Calculated properties

With DFT (PBEsol), we obtain for ZrWMo4N6 (P3m1) (-1.2% uniaxial strain along [1-100]) a theoretical band gap of 0.0 eV. With MACE-MPA-0 (machine-learned potential), we obtain for Al2Ni (Fm-3m) (on the lattice of Al2Cu) a shear modulus (Hill average) of 47.06 GPa, a Young's modulus (Hill average) of 117.2 GPa, an elastic constant C11 of 132.6 GPa, an elastic constant C12 of 48.96 GPa, an elastic constant C44 of 50.89 GPa and a Poisson's ratio (Hill average) of 0.246. With HSE06@PBE, we obtain for InNbSr2O6 (Fm-3m, No. 225) a theoretical smallest direct gap of 5.633 eV. With PET-OMat-S (machine-learned potential), we obtain for Al2In3As2Sb3 (Imm2, No. 44) (-3% [001] uniaxial strain) a volume of 31 Å³/atom. With DFT (PBE), we obtain for tetragonal silicon(IV) sulfide (I-42d, No. 122) (remark: without LO-TO splitting) a top optical phonon of 529 cm-1. Experiment gives SiS2 (bulk chain structure of edge-sharing tetrahedra, Ibam) a highest zone-centre phonon of 630 cm⁻¹ (Raman). With DFT (PBEsol), we obtain for niobium monophosphide (I41md, No. 109) a lattice constant a of 3.320 Å, a lattice constant c of 11.29 Å, a density of 6.610 g/cm³, a mean distance to the nearest neighbour of 2.519 Å, a shortest distance from Nb to its first shell of neighbours of 2.519 Å and a longest distance from Nb to its first shell of neighbours of 2.525 Å. Experimentally, NbP (I41md) has a = 3.34, c = 11.408 Å (β) and a density of 6.5 g/cm³ (tetragonal, 298 K). Calculations on BaB2ZrO6 (R-3, No. 148) (+1% (0001) biaxial strain) with optB88-vdW yield a mean electron mass of 1.17 m_e. With DFT (PBE), we obtain for cubic perovskite NbSrO3 (Pm-3m, No. 221) (biaxially strained by +2.4% in the (001) plane, cell otherwise fixed) a mean distance to the nearest neighbour of 2.226 Å, a shortest distance from Sr to its first shell of neighbours of 2.907 Å and a longest distance from Sr to its first shell of neighbours of 2.941 Å. Calculations on orthorhombic zinc silicon nitride (Pna21, No. 33) (+3% [010] uniaxial strain, lateral dimensions fixed) with DFT (PBE) yield a hole mass (harmonic mean over directions) of 1.121 m_e, an energy relative to the unstrained cell of 9.346 meV/atom and a uniaxial stress, positive in tension of 9.375 GPa. Calculations on BiSbS3 (C2, No. 5) with DFT (PBE) yield a volume of 29 Å³/atom. With DFT (PBE), we obtain for Hg2Cd5SeTe6 (Imm2, No. 44) (+2% (001) biaxial strain) an energy relative to the unstrained cell of 3.030 meV/atom and a mean in-plane stress, positive in tension of 0.692 GPa. Calculations on NbNaS2 (P63/mmc, No. 194) (-1.5% (0001) biaxial strain) with DFT (PBE) yield a volume of 18 Å³/atom. In the lab, unstrained NbNaS2 (P63/mmc) shows a volume of 17.81 Å³/atom (diffraction). With DFT (PBE), we obtain for alpha-potassium tetrahydroborate (F-43m, No. 216) (+1% [110] uniaxial strain) a static permittivity of 5. With DFT-LDA, we obtain for Si2CO6 (C2) a volume of 10 Å³/atom. With DFT (PBEsol), we obtain for a sheet of ZrS2 (on the lattice of SnS2) a theoretical band gap of 1.0 eV. With MACE-MPA-0+D3(BJ) (machine-learned potential), we obtain for Mo2SSe2Te (P3m1) (+4.5% shear strain between [11-20] and [0001]) an energy relative to the unstrained cell of 0.731 meV/atom and a shear stress of 0.246 GPa. With PBE0, we obtain for Y2Ga3AlN6 (P3m1) (on the lattice of Sc2Ga3AlN6) a theoretical band gap of 2.8 eV. With SevenNet-l3i5 (machine-learned potential), we obtain for Ni3Co2Si10 (I4/mmm, No. 139) a volume of 13 Å³/atom. With MACE-MPA-0 (machine-learned potential), we obtain for Pb2ScSbO6 (P4/mmm, No. 123) (+2.4% (100) biaxial strain) an energy relative to the unstrained cell of 12.40 meV/atom and a mean in-plane stress, positive in tension of 5.757 GPa. Calculations on PbCu2GeS4 (I-4, No. 82) (-1.2% (001) biaxial strain) with r2SCAN meta-GGA yield a lattice constant a of 5.467 Å, a lattice constant c of 11.55 Å, a density of 5.148 g/cm³, a mean distance to the nearest neighbour of 2.346 Å, a shortest distance from Cu to its first shell of neighbours of 2.331 Å and a longest distance from Cu to its first shell of neighbours of 2.356 Å. Calculations on MgLa4OS6 (P63mc, No. 186) (+2% [0001] uniaxial strain) with DFT (PBE) (remark: doubtful: the k-points may have missed a band edge, or a crossing of bands) yield a mean electron mass of 3.06 m_e. Calculations on palladium diantimonide (Pa-3, No. 205) with optB88-vdW yield a lowest optical phonon at the zone centre (negative if imaginary) of 57.20 cm⁻¹. With DFT-LDA, we obtain for magnesium metatitanate (P4mm, No. 99) (using the MgHfO3 cell parameters) a lowest optical phonon at the zone centre (negative if imaginary) of 171.9 cm⁻¹, a mean electronic relative permittivity of 4.147, a long-wavelength refractive index (mean over directions) of 2.037 and a birefringence (extraordinary less ordinary index) of -0.062. As measured, unstrained MgTiO3 (geikielite (hexagonal), R-3) has a refractive index of 2.19 (mean index). Calculations on hexagonal BaTiO3 (P63/mmc) (-3% biaxial strain in the (0001) plane, other dimensions held) with DFT (PBEsol) yield a theoretical band gap of 1.8 eV. As measured, unstrained BaTiO3 (perovskite, P4mm) has a band gap of 3.3 eV (approximate).